DFT results

## Sn2GeSiO8 in I-4
HSE06@PBE results
calculated band gap Eg: 3.0 eV

## Si3CSn2 in P3m1
AM05 results
calculated band gap Eg: 0.0 eV

## FeSi-type RuSi in P213
PBEsol results
calculated band gap Eg: 0.2 eV
experiment: band gap 0.31 eV (activated resistivity)

## Ga8Te2Se5S in P3m1, uniaxial [11-20] strain of -1%
HSE06@PBE results
calculated band gap Eg: 1.0 eV

## In2GaAsSb2 in Imm2
PBE results
calculated band gap Eg: 0.0 eV

## GaAl5As6 in Cm, uniaxial [100] strain of -1%
LDA results
calculated band gap Eg: 1.1 eV

## Pb4Zr2Sb2O13 in Imm2, P = 3 GPa
HSE06@PBE results
calculated band gap Eg: 2.5 eV

## ordered MoSe0.5Te1.5 in P3m1
HSE06 results
calculated band gap Eg: 1.0 eV

## ordered TaGe0.5Sn0.5 in P3m1
LDA results
calculated band gap Eg: 0.0 eV

## Ga3Al2N2As3 in R3m, -2.25% uniaxial strain along [0001], other dimensions held
PBE results
calculated band gap Eg: 0.0 eV

## TaMnFe4 in P-6m2, on the lattice of VMnFe4
PBE results
calculated band gap Eg: 0.0 eV

## MgBeS4 in P21/c
PBE results
calculated band gap Eg: 2.1 eV

## RbO3Cl in R3m, keeping the RbO3Br lattice
GW (G₀W₀@PBE) results
calculated band gap Eg: 8.4 eV

## Ti4H5 in P-42m
TPSS results
calculated band gap Eg: 0.0 eV

## AlB5P6 in Amm2, at 2 GPa
PBEsol results
calculated band gap Eg: 0.0 eV

## Cu2AlGaO4 in P-3m1
GW (G₀W₀@PBE) results
calculated band gap Eg: 2.3 eV
experiment: CuAl0.5Ga0.5O2 (alloy, R-3m): band gap 2.84 eV (optical absorption)

## monoclinic Na2CO3, biaxially strained by +0.75% in the (001) plane
PBE0@PBE results
calculated band gap Eg: 6.4 eV

## H2SeO4 in P212121, +1% uniaxial strain along [010], other dimensions held
HSE06@PBE results
calculated band gap Eg: 5.7 eV

## LaAgO2 in R-3m, -2% uniaxial strain along [0001]
HSE06@PBE results
calculated band gap Eg: 4.2 eV

## Ga2PAs in Cmm2, -1% uniaxial strain along [100]
HSE06@PBE results
calculated band gap Eg: 1.9 eV
experiment: unstrained Ga2PAs (alloy, F-43m): band gap 2.0 eV (300 K)

## InHfN2F in P-6m2
GW (G₀W₀@PBE) results
calculated band gap Eg: 1.1 eV

## SnTe2 in P63mc
HSE06 results
calculated band gap Eg: 0.0 eV

## ZrWZn6 in P4/mmm
PW91 results
calculated band gap Eg: 0.0 eV

## YScAlN3 in C2/m, P = 3 GPa
PBEsol results
calculated band gap Eg: 0.2 eV

## Ta4VC5 in I4/mmm, +1% uniaxial strain along [100]
PBE results
calculated band gap Eg: 0.0 eV

## TaTiN2 in P4/mmm, biaxially strained by +1.6% in the (001) plane
r2SCAN results
calculated band gap Eg: 0.0 eV

## H2CdO2 in P-3m1, -2.4% biaxial strain in the (0001) plane
r2SCAN+D4 results
calculated band gap Eg: 2.4 eV
experiment: H2CdO2 (P-3m1): band gap 4.45 eV (nanostructure, 40 nm, optical absorption)

## BiSbSe3, two-dimensional (2D) nanosheet, in-plane εxx = εyy = +2%
HSE06 results
calculated band gap Eg: 1.0 eV

## NaLi2Sc3N3Cl3 in Cm, +2.4% biaxial strain parallel to (010), zero out-of-plane strain
PBEsol results
calculated band gap Eg: 3.4 eV

## AuBe5-type LuCu5
rSCAN results
calculated band gap Eg: 0.0 eV

## Cu2InGaO4 in P-3m1, uniaxial [0001] strain of +0.5%
PBEsol results
calculated band gap Eg: 0.4 eV

## Mg2ScPO2 in I4/mmm, P = 8 GPa
r2SCAN+rVV10 results
calculated band gap Eg: 0.0 eV